According to r²SCAN, Zn2Al2S5 [No. 4] has a shear modulus of 30 GPa and a Young's modulus of 74 GPa. At the r²SCAN level, YMgAlGeO6 [C2/c] shows a density of 4.64 g/cm³, an energy above competing phases of 33 meV/atom and a cohesive energy of 6.02 eV/atom. At the r²SCAN+D4 level, scandium sesquisulfide [No. 12] (element: S) shows an energy of a vacancy of S in a face of 3.73 eV. According to HSE, BeCoAlO4 [No. 91] has a calculated band gap of 4.61 eV. At the r²SCAN+D4 level, orthorhombic germanium monoselenide shows a volume of 23.9 Å³ per atom. Experiment gives it a volume of 22.91 Å³/atom (diffraction). At the HSE06 with spin-orbit coupling where it matters, over all directions level, Mo2Re3O2N8H5 [No. 8] (carriers: electrons) shows an electron effective mass of 0.49 electron masses. According to r²SCAN, the niobium subcarbide (01-12) surface [No. 164] has a work function of 3.63 eV. At the r²SCAN+rVV10 level, TlIn2F7 [No. 44] shows a depth of the self-trapped hole's level of 2.92 eV and a hole self-trapping energy of 1.44 eV. At the r²SCAN level, CrGe2 [No. 180] shows a volume of 15.4 Å³ per atom. According to r²SCAN+rVV10, orthorhombic SiS2 [Ibam] has a magnetic moment of 0.00 μB per atom. According to HSE, BiMgSbO6 [No. 150] has a calculated least direct gap of 1.93 eV. According to r²SCAN+rVV10, CuInSi2As4 [No. 82] has a shear modulus of 44 GPa and a Young's modulus of 111 GPa. At the r²SCAN+rVV10 level, HgBe3I6 [R-3] shows a volume of 32.4 Å³ per atom. According to r²SCAN, actinium(III) oxide [No. 164] has a shear modulus of 40 GPa and a Young's modulus of 107 GPa. According to RPBE, the (001) surface of CaY6ThC10 [Pm] has an adsorption energy of N by RPBE of -1.07 eV. At the r²SCAN level, AlMoO4 [No. 12] shows a volume of 9.8 Å³ per atom. According to r²SCANh, ThAuIn [No. 216] has a calculated band gap of 0.56 eV. At the HSE level, Ge(SeO3)(TeO3) [No. 198] shows a calculated least direct gap of 5.45 eV and a calculated band gap with spin-orbit coupling of 5.37 eV. At the revTPSS level, TaW2Os [No. 129] shows a formation energy of -0.02 eV per atom. At the r²SCAN level, the (0001) surface of LiPtSb2 [P-3m1] (another cut) shows a surface energy of 0.52 J/m². According to r²SCAN, LuNi [No. 63] has a magnetic moment of 0.00 μB per atom. According to HSE, Hf3Ir2CuInSb2 [No. 44] has a calculated least direct gap of 1.28 eV and a calculated band gap with spin-orbit coupling of 0.90 eV. At the r²SCAN level, NbZn2Al [No. 131] shows a magnetic moment of 0.00 μB per atom. At the HSE level, PbLaRhTiO6 [Pc] shows a calculated least direct gap of 2.76 eV.